Calculated properties

NiZn2In [P63/mmc, #194] was studied in vdW-DF-cx, where its mean density of states in a window of roughly ±0.2 eV centred on EF equals 0.290 states/eV per atom. BaAu3Cu2 [P6/mmm] was studied in HSE06, where its mean density of states in a window of roughly ±0.2 eV centred on EF equals 0.471 states/eV per atom, its elastic constant C11 equals 65.46 GPa, its elastic constant C12 equals 75.82 GPa, its elastic constant C13 equals 68.22 GPa, its elastic constant C33 equals 129.3 GPa and its elastic constant C44 equals 24.38 GPa. Within LAK, BaNa6P [R-3m] is found to have a mean density of states in a window of roughly ±0.2 eV centred on EF of 0.471 states/eV per atom. Ta2B (ditantalum boride) [I4/mcm, #140] (+3% uniaxial strain parallel to [100]) was studied in HSE06, where its mean density of states in a window of roughly ±0.2 eV centred on EF equals 0.341 states/eV per atom. Within M06-SX, Ca5In4Al [P4/mmm, #123] is found to have a mean density of states in a window of roughly ±0.2 eV centred on EF of 0.308 states/eV per atom. C15 YNi2 was studied in vdW-DF2, where its mean density of states in a window of roughly ±0.2 eV centred on EF equals 0.584 states/eV per atom. Within WC, Ag2CuS2 [P21/c, #14] (under an applied pressure of 4 GPa) is found to have a mean density of states in a window of roughly ±0.2 eV centred on EF of 0.368 states/eV per atom. Nb2V3Mo [R-3m, #166] (-2% (0001) biaxial strain) was studied in r2SCAN+SOC (remark: doubtful: the average over energy may be far from the value at the Fermi level itself, and can even change the other way), where its mean density of states in a window of roughly ±0.2 eV centred on EF equals 0.650 states/eV per atom. niggliite (PtSn) (sheared by +2.4% between the [11-20] and [1-100] axes) was studied in HSE06, where its mean density of states in a window of roughly ±0.2 eV centred on EF equals 0.295 states/eV per atom and its avg. Fermi velocity vF equals 12.37 10⁵ m/s. IrAgCu2Al4 [P3m1, #156] (-0.8% uniaxial strain parallel to [0001]) was studied in optB88-vdW, where its mean density of states in a window of roughly ±0.2 eV centred on EF equals 0.230 states/eV per atom. Experimentally, Cr2Te3 (P-31c) has an ordered moment of 2.78 μB (for Cr, the largest of three Cr sites, by neutron scattering, on a single crystal). Within HSE06, Cr2Te3 [R-3] is found to have a mean density of states in a window of roughly ±0.2 eV centred on EF of 0.163 states/eV per atom, a degree of spin polarisation around EF of 76.33 % and a highest spin magnetic moment among all atomic sites of 3.449 μB. Within PBEsol, Ti2Cr2C3 [R-3m, #166] (lattice fixed to that of Ti2Mo2C3) is found to have a mean density of states in a window of roughly ±0.2 eV centred on EF of 0.938 states/eV per atom, a degree of spin polarisation around EF of 30.31 % and a highest spin magnetic moment among all atomic sites of 1.288 μB. Within r²SCAN, MnFeHfSi2 [I-4m2, #119] is found to have a mean density of states in a window of roughly ±0.2 eV centred on EF of 0.410 states/eV per atom, a degree of spin polarisation around EF of 27.98 % and a highest spin magnetic moment among all atomic sites of 2.774 μB. Sr3Ag4Si2 [C2/m, #12] (lattice fixed to that of Sr3Zn4Si2) was studied in r²SCAN, where its mean density of states in a window of roughly ±0.2 eV centred on EF equals 0.341 states/eV per atom. Within r²SCAN, Au2Ag4Sn3 [P-1, #2] is found to have a mean density of states in a window of roughly ±0.2 eV centred on EF of 0.314 states/eV per atom. Within PBEsol+SOC, Li3ErBi2 [P-3m1, #164] is found to have a mean density of states in a window of roughly ±0.2 eV centred on EF of 1.363 states/eV per atom, a highest spin magnetic moment among all atomic sites of 2.325 μB and a maximum absolute local orbital moment of 3.166 μB. TaFe6Al [P4/mmm, #123] was studied in WC, where its mean density of states in a window of roughly ±0.2 eV centred on EF equals 0.851 states/eV per atom, its degree of spin polarisation around EF equals -39.21 % and its highest spin magnetic moment among all atomic sites equals 2.029 μB. Within WC, TaB2 [P6/mmm] (on the lattice of CrB2) is found to have a mean density of states in a window of roughly ±0.2 eV centred on EF of 0.209 states/eV per atom and an avg. Fermi velocity vF of 11.89 10⁵ m/s. Within r²SCAN, Tl2NbBr2I4 [I4/mmm, #139] (lattice fixed to that of Cs2NbBr2I4) is found to have a mean density of states in a window of roughly ±0.2 eV centred on EF of 1.006 states/eV per atom. Within rev-vdW-DF2, 1T-niobium disulfide (under an applied pressure of 0.5 GPa) is found to have a mean density of states in a window of roughly ±0.2 eV centred on EF of 0.587 states/eV per atom and an avg. Fermi velocity vF of 4.519 10⁵ m/s. CoNi2 [C2/m] (-2% uniaxial strain along [010]) was studied in PBEsol, where its mean density of states in a window of roughly ±0.2 eV centred on EF equals 1.062 states/eV per atom, its degree of spin polarisation around EF equals -71.11 %, its highest spin magnetic moment among all atomic sites equals 1.655 μB, its E(ε) − E(0) equals 2.574 meV/atom and its uniaxial normal stress (compression negative) equals -3.871 GPa. Within HISS, YSn3 [Cmcm, #63] (under an applied pressure of 2 GPa) is found to have a mean density of states in a window of roughly ±0.2 eV centred on EF of 0.295 states/eV per atom. Within HSE06, Co3Pt2Ni [P3m1, #156] (lattice fixed to that of Ru3Pt2Ni) is found to have a mean density of states in a window of roughly ±0.2 eV centred on EF of 0.320 states/eV per atom, a degree of spin polarisation around EF of -15.64 % and a highest spin magnetic moment among all atomic sites of 2.302 μB. UNiSb2 [P4/nmm, #129] was studied in LDA (remark: not the ground state), where its mean density of states in a window of roughly ±0.2 eV centred on EF equals 2.062 states/eV per atom, its degree of spin polarisation around EF equals 74.05 % and its highest spin magnetic moment among all atomic sites equals 1.464 μB.